Computed values

With r2SCAN, we obtain for F substituting for O (site 4 of 4) in LuScSi2O7 [C2] (1 in 21) a lattice constant a of 6.681 Å, a lattice constant b of 8.816 Å, a lattice constant c of 4.651 Å, a mean distance from the doped site to its nearest neighbour of 1.676 Å and a change in volume per atom of 1.666 %.
Calculations on Hg_Ga (site 1 of 2) in trigonal In₃Ga₂AlP₆ [P3m1, #156] (1 in 6) with PBE yield a lattice constant a of 4.067 Å, a lattice constant c of 19.94 Å, a mean distance from the doped site to its 4 nearest neighbours of 2.576 Å and a change in volume per atom of 0.960 %.
With r2SCAN, we obtain for orthorhombic Cu₃Al [Pmmn, #59] a lattice constant a of 4.191 Å, a lattice constant b of 5.133 Å, a lattice constant c of 4.484 Å, a density of 7.492 g/cm³, a mean distance to the nearest neighbour of 2.561 Å and a shortest distance between two atoms of 2.557 Å.
With PBE, we obtain for tetragonal ordered Sc₀.₅Ga₀.₅N [P4/mmm, #123] a lattice constant a of 3.116 Å, a lattice constant c of 4.441 Å, a density of 5.496 g/cm³, a mean distance to the nearest neighbour of 2.203 Å and a mean distance from Ga to its 6 nearest neighbours of 2.209 Å.
With PBEsol, we obtain for monoclinic Zr₃MoC₄ [C2/m, #12] a lattice constant a of 10.74 Å, a lattice constant b of 3.233 Å, a lattice constant c of 5.595 Å and a β of the conventional cell of 100.1 °.
Calculations on Nb_Cr in orthorhombic MgCrO₄ [Cmcm, #63] (16.7% Nb) with PBEsol yield a lattice constant a of 5.523 Å, a lattice constant b of 8.396 Å, a lattice constant c of 6.371 Å, a mean distance from the doped site to its 4 nearest neighbours of 1.841 Å and a change in volume per atom of 1.840 %.
With LDA, we obtain for orthorhombic SnCN₂H₅I₃ [Amm2, #38] a lattice constant a of 6.270 Å, a lattice constant b of 8.562 Å, a lattice constant c of 8.700 Å, a density of 3.872 g/cm³, a mean distance to the nearest neighbour of 1.678 Å and a mean distance from I to its 5 nearest neighbours of 3.037 Å. In the lab, it shows a = 6.329, b = 8.955, c = 8.946 Å (340 K, diffraction, on the paper's own axes).
Calculations on rhombohedral Ta₂Nb₂C₃ [R3m, #160] with PBEsol yield a lattice constant a of 3.110 Å and a lattice constant c of 30.52 Å.
With PBEsol, we obtain for S_P in rhombohedral K₄PCl [R3̄m, #166] (1 in 4) a lattice constant a of 5.467 Å, a lattice constant c of 25.94 Å, a mean distance from the doped site to its 8 nearest neighbours of 3.221 Å and a change in volume per atom of 0.013 %.
With PBEsol, we obtain for rhombohedral ordered In₀.₄Ga₀.₆As [R3m, #160] a lattice constant a of 4.125 Å and a lattice constant c of 50.67 Å.
Calculations on monoclinic HfZrN₂O [Cm, #8] with r2SCAN yield a lattice constant a of 13.69 Å, a lattice constant b of 3.265 Å and a lattice constant c of 8.175 Å.
Calculations on Pt_Pd (next to 3 Li, 1 Na and 8 Pd) in monoclinic ordered Na₀.₅Li₀.₅Pd₃ [C2/m, #12] (under +2% of biaxial strain in the (001) plane ({101} on the underlying tetragonal axes), 8.33% Pt) with PBEsol yield a lattice constant a of 8.940 Å, a lattice constant b of 3.932 Å, a lattice constant c of 7.537 Å, a mean distance from the doped site to its 12 nearest neighbours of 2.740 Å and a change in volume per atom of 0.198 %.
With PBE, we obtain for Ba_Sr in orthorhombic Sr₂HfO₄ [Pbam, #55] (1 in 8) a lattice constant a of 6.130 Å, a lattice constant b of 10.43 Å, a lattice constant c of 3.382 Å, a mean distance from the doped site to its 7 nearest neighbours of 2.703 Å and a change in volume per atom of 1.906 %.
With PBEsol, we obtain for Zn substituting for Li in LiH [I4/mmm] (under -1% of biaxial strain in the (001) plane, 1 in 27) a lattice constant a of 2.781 Å, a lattice constant c of 4.026 Å, a mean distance from the doped site to its 6 nearest neighbours of 1.866 Å and a change in volume per atom of 1.113 %.
Calculations on orthorhombic InGaAlP₃ [C222₁, #20] with PBEsol yield a lattice constant a of 5.587 Å, a lattice constant b of 16.81 Å and a lattice constant c of 5.589 Å.
Calculations on Zn_In in rhombohedral BiInO₃ [R32, #155] (25% Zn) with PBEsol yield a lattice constant a of 5.734 Å, a lattice constant c of 14.98 Å, a mean distance from the doped site to its 6 nearest neighbours of 2.192 Å and a change in volume per atom of -2.846 %.
With rev-vdW-DF2, we obtain for S_Te in hexagonal WTiSe₂Te₂ [P6̄m2, #187] (1 in 8) a lattice constant a of 3.484 Å, a lattice constant c of 13.18 Å, a mean distance from the doped site to its 3 nearest neighbours of 2.416 Å and a change in volume per atom of -1.454 %.
Calculations on monoclinic ordered In₀.₂Al₀.₈Sb [Cm, #8] with r2SCAN yield a lattice constant a of 7.660 Å, a lattice constant b of 4.424 Å and a lattice constant c of 18.24 Å.
Calculations on orthorhombic HfTe₅ [Cmcm, #63] with PBE+D3(BJ) yield a lattice constant a of 3.956 Å, a lattice constant b of 14.26 Å, a lattice constant c of 13.49 Å, a density of 7.127 g/cm³, a mean distance to the nearest neighbour of 2.889 Å and a mean spacing of the layers of 7.130 Å. In experiments on it, a = 3.971, b = 14.499, c = 13.729 Å (295 K, powder diffraction, on the paper's own axes) and the density is 6.858 g/cm³ (X-ray lattice constants).
With PBE+D3(BJ), we obtain for Nb3MoS8 [Cm] a lattice constant a of 11.88 Å, a lattice constant b of 3.264 Å, a lattice constant c of 11.32 Å, a density of 4.836 g/cm³, a mean distance to the nearest neighbour of 2.435 Å and a β of the conventional cell of 99.06 °.
Calculations on In substituting for Mg (site 3 of 5) in Mg5ZnO6 [Amm2] (1 in 20) with PBEsol yield a lattice constant a of 4.257 Å, a lattice constant b of 3.520 Å, a lattice constant c of 18.21 Å, a mean distance from the doped site to its 5 nearest neighbours of 2.148 Å and a change in volume per atom of 2.290 %.
Calculations on Ca substituting for Sr in SrCd2As2 [P-3m1] (1 in 6) with r2SCAN yield a lattice constant a of 4.472 Å, a lattice constant c of 7.417 Å, a mean distance from the doped site to its 6 nearest neighbours of 3.128 Å and a change in volume per atom of -0.997 %.
With PBEsol, we obtain for Cl_O (site 3 of 3) in tetragonal KLaTi₂O₆ [P4/mmm, #123] (8.33% Cl) a lattice constant a of 3.912 Å, a lattice constant c of 8.158 Å, a mean distance from the doped site to its 2 nearest neighbours of 2.364 Å and a change in volume per atom of 5.647 %.
Calculations on orthorhombic PtNi₂ [Immm, #71] with PBEsol yield a lattice constant a of 2.632 Å, a lattice constant b of 3.562 Å, a lattice constant c of 7.739 Å, a density of 14.30 g/cm³, a mean distance to the nearest neighbour of 2.538 Å and a shortest distance between two atoms of 2.533 Å.
Calculations on tetragonal NaAlSi [P4/nmm, #129] with PBEsol yield a lattice constant a of 4.104 Å, a lattice constant c of 7.295 Å, a density of 2.110 g/cm³, a mean distance to the nearest neighbour of 2.744 Å and a shortest distance between two atoms of 2.560 Å. In the lab, it shows a = 4.125, c = 7.368 Å (tetragonal anti-PbFCl type, single crystal, single-crystal X-ray diffraction).
With PBE, we obtain for O_N (next to 3 Nb and 3 V) in trigonal TaNbVN₃ [P3m1, #156] (8.33% O) a lattice constant a of 2.903 Å, a lattice constant c of 8.444 Å, a mean distance from the doped site to its 6 nearest neighbours of 2.196 Å and a change in volume per atom of 0.267 %.
Calculations on trigonal GaAl₂P₂As [P3m1, #156] with PBEsol yield a lattice constant a of 3.910 Å and a lattice constant c of 9.579 Å.
With PBEsol, we obtain for Sb_Si in 3R-CaSi₂ [R3̄m, #166] (under -1.2% of biaxial strain in the (0001) plane, 12.5% Sb) a lattice constant a of 3.764 Å, a lattice constant c of 16.06 Å, a mean distance from the doped site to its 3 nearest neighbours of 2.591 Å and a change in volume per atom of 2.028 %.
Calculations on Sb_S (site 1 of 3) in trigonal ordered ZrS₁.₅Te₀.₅ [P3m1, #156] (under +3% of biaxial strain in the (0001) plane (on the ordered crystal's own axes), 1 in 12) with PBE+D3(BJ) yield a lattice constant a of 3.702 Å, a lattice constant c of 12.06 Å, a mean distance from the doped site to its 3 nearest neighbours of 2.868 Å and a change in volume per atom of -0.394 %.
Calculations on tetragonal InHF₂ [P4/mmm, #123] with PBE yield a lattice constant a of 4.250 Å and a lattice constant c of 3.701 Å.
With PBEsol, we obtain for S substituting for N (next to 3 In and 3 Sc) in Sc3In2N5 [R-3m] (6.67% S) a lattice constant a of 3.248 Å, a lattice constant c of 39.68 Å, a mean distance from the doped site to its 6 nearest neighbours of 2.492 Å and a change in volume per atom of 3.450 %.
With PBE+D3(BJ), we obtain for P_Se (next to 3 Mo) in hexagonal TaMoSe₄ [P6̄m2, #187] (1 in 16) a lattice constant a of 3.354 Å, a lattice constant c of 12.49 Å, a mean distance from the doped site to its 3 nearest neighbours of 2.413 Å and a change in volume per atom of -1.187 %.